{"compound": "Sr2TiSnO6", "space_group": "P4/mmm, No. 123", "system": "at 8 GPa", "method": "PET-OMAD-S (machine-learned potential)", "mean atomic volume [Å3/atom]": 12}
{"compound": "CaF2-type PtAl2", "method": "r²SCAN", "average DOS within approximately ±0.2 eV of the Fermi level [states/eV per atom]": 0.377, "average v_F [10⁵ m/s]": 10.30}
{"compound": "HfWTi2Si4", "space_group": "Pm, No. 6", "method": "SevenNet-l3i5 (machine-learned potential)", "polycrystalline shear modulus in the Voigt-Reuss-Hill approximation [GPa]": 64.45, "Hill-averaged Young's modulus [GPa]": 171.8, "polycrystalline Poisson's ratio ν (Hill average)": 0.333, "v_L (polycrystal) [km s⁻¹]": 5.769, "polycrystalline shear wave velocity [km s⁻¹]": 2.886, "θ_D^el [K]": 388.2}
{"compound": "Ca2CoAg", "space_group": "P4/mmm, No. 123", "system": "under biaxial strain of -2% in the (001) plane", "method": "revPBE", "average v_F [10⁵ m/s]": 2.437, "largest local magnetic moment (spin contribution) [Bohr magnetons]": 1.224}
{"compound": "PdSb2", "space_group": "C2/c", "method": "GGA-PBEsol", "unit cell dimension a [Å]": 7.259, "b [Å]": 6.769, "unit-cell edge length c [Å]": 6.772, "density [g cm⁻³]": 7.883, "nearest-neighbor distance averaged over all atoms [Å]": 2.592, "conventional-cell β [°]": 117.6, "observed": "PdSb2 (pyrite, Pa-3): density 8.625 g/cm³ (298 K)"}
{"compound": "Ga3PAs2", "space_group": "Cm", "method": "GGA-PBE", "mean atomic volume [Å3/atom]": 23}
{"compound": "Ga3AlN2As2", "space_group": "P3m1", "system": "at 5 GPa", "method": "GGA-PBE", "average DOS within approximately ±0.2 eV of the Fermi level [states/eV per atom]": 0.139}
{"compound": "WTe2", "system": "sheet, +1.6% uniaxial strain in its plane, at right angles to a shortest lattice vector", "method": "GGA-PBEsol", "ionisation energy [eV]": 4.8}
{"compound": "WMoO6", "space_group": "P4/nmm, No. 129", "method": "r²SCAN", "calculated bandgap [eV]": 0.5}
{"compound": "Sn2ZrNbO6", "space_group": "R3m, No. 160", "method": "GGA-PBEsol", "density [g cm⁻³]": 6.144, "nearest-neighbor distance averaged over all atoms [Å]": 2.079, "unit cell dimension a [Å]": 5.780, "unit-cell edge length c [Å]": 14.50, "average nearest-neighbor distance at the 6-coordinate Nb site [Å]": 2.030}
{"compound": "HfZrTa3NbC6", "space_group": "Cm, No. 8", "system": "+1.5% uniaxial strain parallel to [001]", "method": "r²SCAN", "mean atomic volume [Å3/atom]": 12}
{"compound": "Ba2SrTi3O9", "space_group": "Cmmm", "system": "+0.5% biaxial strain in the (001) plane", "method": "GGA-PBEsol", "strain energy [meV/atom]": 0.616, "mean in-plane stress σ_∥ (positive = tensile) [GPa]": 1.772}
{"compound": "ScIn3O6", "space_group": "R3, No. 146", "system": "-2% uniaxial strain parallel to [11-20]", "method": "GGA-PBEsol", "calculated bandgap [eV]": 2.3}
{"compound": "Sn2BiNbO6", "space_group": "Amm2, No. 38", "method": "GGA-PBEsol", "static dielectric constant": 42}
{"compound": "Ga2AlAs3", "space_group": "P6_3mc, No. 186", "method": "r²SCAN", "calculated bandgap [eV]": 1.0}
{"compound": "MgCdSe2", "space_group": "P3m1, No. 156", "system": "P3m1 configuration, 12% heteroatomic pairs", "method": "GGA-PBE", "ΔH_f [eV per atom]": -0.9}
{"compound": "La2SSe2", "space_group": "P-6m2, No. 187", "system": "-1.5% biaxial strain in (10-10), no Poisson relaxation", "method": "LDA", "strain energy [meV/atom]": 6.015, "mean in-plane stress σ_∥ (positive = tensile) [GPa]": -1.884}
{"compound": "L10 PtZn", "space_group": "P4/mmm", "method": "LDA", "mean atomic volume [Å3/atom]": 14, "observed": "volume 14.40 Å³/atom (diffraction)"}
{"compound": "Co2PtO4", "space_group": "Imma, No. 74", "method": "GGA-PBE", "remark": "not the ground state", "average DOS within approximately ±0.4 eV of the Fermi level [states/eV per atom]": 0.663, "spin polarization P close to the Fermi level [%]": -58.34, "largest local magnetic moment (spin contribution) [Bohr magnetons]": 2.389}
{"compound": "HfPtS4", "space_group": "P2/m, No. 10", "system": "under biaxial strain of +1% in the (100) plane", "method": "vdW-DF-C09", "remark": "without LO-TO splitting", "maximum zone-center phonon frequency (no LO-TO splitting) [cm-1]": 347}
{"compound": "ErV4GeSi", "space_group": "Pnnm, No. 58", "method": "GGA-PBE", "mean atomic volume [Å3/atom]": 16}
{"compound": "CoNiAl2", "space_group": "P4/mmm", "method": "GGA-PBE", "total magnetic moment per atom [μB per atom]": 0.2}
{"compound": "CdCl2-type NiCl2", "system": "under biaxial strain of -2% in the (0001) plane", "method": "r²SCAN+rVV10", "calculated bandgap [eV]": 2.0, "observed": "unstrained NiCl2 (R-3m): band gap 4.7 eV"}
{"compound": "YMg3", "space_group": "Fm-3m, No. 225", "system": "at 3 GPa", "method": "LDA (VWN)", "average DOS within approximately ±0.2 eV of the Fermi level [states/eV per atom]": 0.455, "average v_F [10⁵ m/s]": 6.359}
{"compound": "Sn2CTe6", "space_group": "C222, No. 21", "system": "at 2 GPa", "method": "PBE+rVV10L", "calculated bandgap [eV]": 0.0}
{"compound": "Al3GaO6", "space_group": "R-3, No. 148", "system": "R-3 configuration, 50% heteroatomic pairs", "method": "PBE0@PBE", "calculated bandgap [eV]": 7.5, "observed": "Al3GaO6 (alloy, R-3c): band gap 7.88 eV (film, XPS energy-loss onset)"}
{"compound": "MgHfSi2O7", "space_group": "C2, No. 5", "system": "+3% uniaxial strain parallel to [010]", "method": "MACE-MPA-0 (machine-learned potential)", "strain energy [meV/atom]": 5.262, "σ (uniaxial, tension positive) [GPa]": 4.777}
{"compound": "TiS2", "space_group": "P63/mmc", "method": "PBE+D3(BJ)", "bulk modulus B [GPa]": 50, "observed": "TiS2 (P-3m1): bulk modulus 45.9 GPa"}
{"compound": "Sn2GeSi", "space_group": "Pmm2, No. 25", "method": "rSCAN", "remark": "doubtful", "average DOS within approximately ±0.2 eV of the Fermi level [states/eV per atom]": 0.045}
{"compound": "InAl5", "space_group": "C2/m, No. 12", "method": "SevenNet-0 (machine-learned potential)", "remark": "doubtful: it relaxed to a cell whose proportions differ from the given one's by over 8%", "mean atomic volume [Å3/atom]": 19}
{"compound": "B11 TiAg", "method": "EAM (force field)", "mean atomic volume [Å3/atom]": 18, "observed": "TiAg (P4/mmm): volume 17.17 Å³/atom (diffraction)"}
{"compound": "Cd2AsF", "space_group": "R3m, No. 160", "system": "at 2 GPa", "method": "LDA (VWN)", "remark": "doubtful", "average DOS within approximately ±0.2 eV of the Fermi level [states/eV per atom]": 0.047}